When W4Ru5Al (space group P4/mmm) is calculated with DFT (PBEsol), the volume is 14 Å^3/atom. We ran PET-MAD-S 1.6 (machine-learned potential) on Cs2MgSnSe4 (space group I-42m) and found that its heat of formation is -1.2 eV/atom. We ran DFT-LDA on 2H-ZnSe (-1.5% uniaxial strain along [11-20]) and found that its volume is 22 Å^3/atom. Measurements on unstrained ZnSe (P63mc) find a volume of 22.39 Å³/atom (diffraction). When Ti7Ni (space group I4/mmm) is calculated with MEAM (force field) (remark: doubtful: it relaxed to a cell whose proportions differ from the given one's by over 8%), the elastic constant C44 is 71.46 GPa, the Poisson's ratio (Voigt–Reuss–Hill average) is 0.093, the speed of sound (longitudinal, polycrystalline) is 6.187 km/s, the polycrystalline transverse sound velocity is 4.144 km/s and the elastic Debye temperature θ_D is 529.0 K. When NbMnRuGa (space group F-43m) (-1.5% biaxial strain in the (001) plane) is calculated with MACE-MPA-0 (machine-learned potential), the energy relative to the unstrained structure is 6.300 meV atom⁻¹ and the ⟨σ_∥⟩ (tension positive) is -4.569 GPa. We ran DFT (PBEsol) on Hf4NbGa3 (space group I4/mmm) (on the lattice of Ti4NbGa3) and found that its reflectance at 589 nm is 62.16 %, its refractive index n (λ = 589 nm) is 4.724, its extinction coefficient at 589 nm is 4.144, its refractive index n (λ = 193 nm) is 1.481 and its extinction coefficient at 193 nm is 2.267. When MgZn3Cd2S2Se4 (space group Cm) is calculated with hybrid DFT (HSE06), the calculated band-gap energy is 2.2 eV. When BaAuAg (space group C2/m) is calculated with DFT (r2SCAN), the near-Fermi-level density of states (DOS, window half-width ≈ 0.2 eV) is 0.381 states/eV per atom. When K2MoO4 (space group Fd-3m) is calculated with hybrid DFT (HSE06), the D_calc is 3.171 g/cm3, the average nearest-neighbor distance ⟨d_NN⟩ is 2.045 angstrom, the unit-cell edge length a is 9.992 angstrom and the average K-site bond length (6 nearest neighbors) is 2.748 angstrom. Measurements on K2MoO4 (monoclinic, C2/m) find a density of 3.105 g/cm³ (X-ray powder diffraction). We ran hybrid DFT (HSE06) on rocksalt SnTe (-0.8% uniaxial strain along [001]) and found that its calculated minimum direct energy gap is 0.195 eV, its energy relative to the unstrained structure is 0.842 meV atom⁻¹ and its tension-positive uniaxial stress is -1.089 GPa. When unstrained SnTe (Fm-3m) is measured, the band gap is 0.2 eV. We ran DFT (PBEsol) on Cr3C2 (space group Cmcm) (+1.2% uniaxial strain along [010]) and found that its near-Fermi-level density of states (DOS, window half-width ≈ 0.2 eV) is 0.705 states/eV per atom, its energy relative to the unstrained structure is 1.511 meV atom⁻¹ and its tension-positive uniaxial stress is 4.872 GPa. We ran DFT (r2SCAN) on Ba2IrO4 (space group I4/mmm) and found that its unit-cell edge length a is 4.023 angstrom, its cell parameter along the c axis is 13.35 angstrom, its D_calc is 8.161 g/cm3, its average nearest-neighbor distance ⟨d_NN⟩ is 2.215 angstrom, its shortest O–X distance (X in the first shell) is 2.011 angstrom and its distance from O to its farthest first-shell neighbor is 2.071 angstrom. Experiment gives it a = 4.03, c = 13.333 Å (K2NiF4-type layered perovskite, tetragonal). We ran r2SCAN+rVV10 on HgMoF6 (space group R-3m) and found that its onset energy of strong light absorption (abs. coeff. 10/μm) is 0.734 eV, its reflectance at 589 nm is 3.303 %, its refractive index n (λ = 589 nm) is 1.444, its extinction coefficient at 589 nm is 0.000, its refractive index n (λ = 193 nm) is 1.113 and its extinction coefficient at 193 nm is 1.289. When Kr (space group Fm-3m) (+3% biaxial strain in the (111) plane) is calculated with HSE06+D3, the unit-cell edge length a is 6.113 angstrom, the D_calc is 2.439 g/cm3, the average nearest-neighbor distance ⟨d_NN⟩ is 4.264 angstrom, the shortest Kr–X distance (X in the first shell) is 4.264 angstrom and the distance from Kr to its farthest first-shell neighbor is 4.380 angstrom. Experiment gives unstrained Kr (fcc, Fm-3m) a = 5.72 Å and a density of 3000 kg/m³. We ran r2SCAN-L on BaNiC2O6 (space group R-3m) (remark: not the ground state; doubtful: it includes the strain energy of another functional's geometry) and found that its heat of formation is -1.8 eV/atom. When TaRh2Al5 (space group I4/mmm) is calculated with DFT (r2SCAN), the elastic constant C33 is 254.9 GPa, the elastic constant C44 is 109.4 GPa, the Poisson's ratio (Voigt–Reuss–Hill average) is 0.241, the speed of sound (longitudinal, polycrystalline) is 6.369 km/s, the polycrystalline transverse sound velocity is 3.719 km/s and the elastic Debye temperature θ_D is 501.8 K. We ran PET-OMAD-S (machine-learned potential) on Ga2Al2AsSb3 (space group Fmm2) (Amm2 order) and found that its bulk modulus B_0 is 54 GPa. We ran SG4 on BeMg3S2Te2 (space group R3m) and found that its elastic Debye temperature θ_D is 253.9 K. When ScMn2Ga5 (space group I4/mmm) (spins alternating (110) planes) is calculated with DFT (PBEsol), the net spin moment is 0.0 μ_B/atom. We ran SevenNet-l3i5+D3(BJ) (machine-learned potential) on C10H15N3O8 (space group P1) and found that its volume is 9 Å^3/atom. Experimentally, it has a volume of 8.78 Å³/atom (291 K, diffraction). When PtAg3Cu4 (space group Pmm2) (+1.5% biaxial strain in the (100) plane, other dimensions held) is calculated with MACE-MPA-0 (machine-learned potential), the energy relative to the unstrained structure is 4.939 meV atom⁻¹ and the ⟨σ_∥⟩ (tension positive) is 3.403 GPa. When SrAu2GeO4 (space group I222) (-1% uniaxial strain along [010]) is calculated with hybrid DFT (HSE06), the calculated minimum direct energy gap is 2.167 eV, the energy relative to the unstrained structure is 0.701 meV atom⁻¹ and the tension-positive uniaxial stress is -1.177 GPa. When YCoZn4 (space group F-43m) (at 5 GPa) is calculated with PBE0, the calculated band-gap energy is 0.6 eV. We ran DFT (PBEsol) on BaV2SnO6 (space group P4/mmm) (remark: doubtful) and found that its volume is 12 Å^3/atom.